NaBiS₂ in Fdd2, No. 43, (100)-oriented surface, 8.1 Å film by HSE03 -> calculated smallest direct gap 2.441 eV [lab value: NaBiS2 (alloy, Fm-3m): band gap 1.4 eV (nanostructure, optical absorption)]
WMoSe₄ in Pmma, No. 51, 2D sheet, 2 layers by LDA -> calculated smallest direct gap 1.398 eV [lab value: bulk WMoSe4 (alloy, P63/mmc): smallest direct gap 1.56 eV (optical absorption at room temperature)]
WSSe in Cm, No. 8 by HSE06@PBE -> calculated smallest direct gap 1.961 eV [lab value: WSSe (alloy, P63/mmc): optical gap 1.77 eV (1 layer, micro-photoluminescence peak)]
Al₃P₂As in P3m1, No. 156 by HSE06 -> calculated smallest direct gap 3.251 eV
InGa₄As₃Sb₂ in Cm, No. 8, (010)-oriented surface, 4.2 Å film by LDA -> calculated smallest direct gap 1.466 eV
GaAl₂As₃, (010) slab, about 12 Å thick ({110} on the underlying cubic axes), with Sb for the outermost As by HSE06@PBE -> calculated smallest direct gap 1.555 eV
NaSnN in P6₃mc, No. 186, (11-20)-oriented surface, 5.0 Å film by HSE06@PBE -> calculated smallest direct gap 1.523 eV
Cu₂O in Pn-3m, No. 224 by PBE -> calculated smallest direct gap 0.522 eV [lab value: band gap 2.17 eV (0 K)]
GeSi₃ in R3m, No. 160, (11-20)-oriented surface, 7.8 Å film, hydrogen-capped by HSE06@PBE -> calculated smallest direct gap 1.829 eV
4H-ZnSe in P63mc, (10-10) surface, 10.3 Å film by LDA -> calculated smallest direct gap 1.351 eV [lab value: bulk ZnSe (F-43m): band gap 2.6 eV (300 K)]
Al₂PAs in P3m1, No. 156, (11-20)-oriented surface, 5.9 Å film by HSE06 -> calculated smallest direct gap 2.111 eV
beta-TaNO in P21/c, (001) surface, 7.7 Å film by PBE0@PBE -> calculated smallest direct gap 3.849 eV [lab value: bulk TaNO (P21/c): smallest direct gap 2.67 eV (powder, optical)]
half-Heusler LiCdAs in F-43m, (110) surface, 4.5 Å film by PBE -> calculated smallest direct gap 1.002 eV
In₃P₂As in P3m1, No. 156, (11-20)-oriented surface, 8.3 Å film by HSE06@PBE -> calculated smallest direct gap 1.823 eV
alpha-cristobalite SiO2 in P41212, (001) surface, 8.6 Å film by LDA -> calculated smallest direct gap 3.750 eV [lab value: bulk SiO2 (P42/mnm): optical gap 8.75 eV (single crystal, 290 K, optical absorption threshold)]
Mg₆SiGe₂ in Immm, No. 71 by HSE06 -> calculated smallest direct gap 0.889 eV